Calculated properties

- MgSnO₂ (space group P2₁/m): PBEsol+D3 (remark: doubtful: it includes the strain energy of another functional's geometry) heat of formation -1.90 eV per atom
- ordered Sn₀.₇₅Ge₀.₂₅Te₀.₇₅Se₀.₂₅ (space group R3m), (0001) plane strained biaxially by -2%: PET-OMat-S (machine-learned potential) E(ε) − E(0) 2.912 meV per atom, average in-plane stress (tensile positive) -0.764 GPa
- Fe₂Co₂PtNi (space group Amm2), (001) plane strained biaxially by -1%: DFT (PBE) net spin moment 1.68 Bohr magnetons per atom
- Y₄PO₄Cl (space group P2/m): rSCAN (remark: doubtful: it includes the strain energy of another functional's geometry) heat of formation -3.36 eV per atom
- 6H-SiC (space group P6₃mc): DFT (PBEsol) cell length a 3.080 Å, c lattice constant 15.12 Å, theoretical density 3.216 g cm⁻³, average nearest-neighbour interatomic distance 1.886 Å, min. Si–1NN distance 1.885 Å, maximum first-shell bond length around silicon 1.895 Å; vs expt.: a = 3.081, c = 15.117 Å (6H), density = 3.2 g/cm³ (α (6H))
- Cd₅ZnS₆ (space group R3), (0001) plane strained biaxially by -2%: MACE-MPA-0 (machine-learned potential) mean atomic volume 24.5 Å3/atom
- Na4GeO3 (space group Cc), on the lattice of Na4SnO3: r2SCAN meta-GGA average nearest-neighbour interatomic distance 2.096 Å, avg. NN distance at the Ge site (3 neighbors) 1.860 Å
- h-BN (space group P63/mmc), +5.4% shear strain between [1-100] and [11-20]: MS2 directional harmonic mean hole mass ⟨1/mh*⟩⁻¹ 1.281 m_e
- MnRh₂Lu (space group Fm-3m): DFT (PBEsol) mean atomic volume 15.7 Å3/atom
- ordered BiAsSe₀.₅S₁.₅Te, 2D slab: HSE06 hybrid DFT calculated Eg (direct) 1.262 eV
- wurtzite ZnO (space group P6₃mc), under 5 GPa pressure: HSE06@PBE calculated Eg (direct) 2.543 eV; vs expt.: ZnO (P63mc) at ambient pressure: band gap = 3.37 eV (powder, 10 K, photoluminescence)
- WReTe₄ (space group Pm): PBE+D3(BJ) heat of formation -0.04 eV per atom
- ZnIn2Te4 (space group I-4), +0.5% biaxial strain in the (001) plane: PET-OMAD-S (machine-learned potential) mean atomic volume 32.8 Å3/atom
- Hf2ZrTiS8 (space group P2/m): r²SCAN+rVV10 compression modulus 39 GPa
- ordered Si₀.₅Sn₀.₅ (space group Pmma), (100) plane strained biaxially by -2.4%: GFN1-xTB (tight binding) E(ε) − E(0) 11.78 meV per atom, average in-plane stress (tensile positive) -2.753 GPa
- Rb₂BaZnF₆ (space group P4/mmm): DFT-LDA C33 128.2 GPa, C44 2.26 GPa